DFT results

HSE06+D3(BJ) predicts that C20H8Cl4N2 (P2_1/c, no. 14) has a calculated minimum direct energy gap of 0.997 eV.
HSE06 gives 2H-copper aluminum oxide (P6_3/mmc, no. 194) (+1.6% uniaxial strain along [11-20]) a calculated minimum direct energy gap of 3.979 eV, an energy relative to the unstrained structure of 2.089 meV/atom and a stress along the uniaxial loading direction (positive for tension) of 4.256 GPa.
r2SCAN gives orthorhombic tridymite (silica) (C222_1, no. 20) (+0.8% biaxial strain in the (010) plane) a calculated minimum direct energy gap of 6.298 eV. Measurements on unstrained SiO2 (P42/mnm) find an optical gap of 8.75 eV (single crystal, 290 K, optical absorption threshold).
MGGAC predicts that Bi3GaS3Te3 (Pm, no. 6) (+2.4% biaxial strain in the (001) plane) has a calculated minimum direct energy gap of 1.121 eV.
HSE06 gives Rb2LaBiS4 (P2/m, no. 10) (at 1 GPa) a calculated minimum direct energy gap of 2.937 eV.
HSE06+D3 predicts that C10H7F2N3O (P-1) (at 2 GPa) has a calculated minimum direct energy gap of 4.144 eV.
r2SCAN predicts that Pb3SnSe4 (I4/mmm) (remark: doubtful: the gap is so narrow that the bands may be crossed or inverted) has a calculated minimum direct energy gap of 0.076 eV.
v2-sregTM gives ZrTeSe4 (C2/m, no. 12) (+3% biaxial strain in the (100) plane, other dimensions held) a calculated minimum direct energy gap of 0.694 eV.
HSE06 predicts that wurtzite cadmium oxide has a calculated minimum direct energy gap of 0.879 eV. Experimentally, CdO (Fm-3m) has a smallest direct gap of 2.22 eV (polycrystal, optical, degenerate n-type, annealed at 800 C, Burstein-shifted, photocurrent spectroscopy).
PBEsol gives Mg2SiTe4 (I-42m, no. 121) a calculated minimum direct energy gap of 1.873 eV.
HSE06 predicts that lithium hydride (P6_3/mmc, no. 194) has a calculated minimum direct energy gap of 4.093 eV.
HSE06 gives CsMgP (P4/nmm, no. 129) a calculated minimum direct energy gap of 2.146 eV, a G_H of 16.14 GPa, a Hill Young's modulus E_H of 37.43 GPa, a stiffness matrix element C11 of 65.91 GPa, a stiffness matrix element C12 of 6.81 GPa and a stiffness matrix element C13 of 10.42 GPa.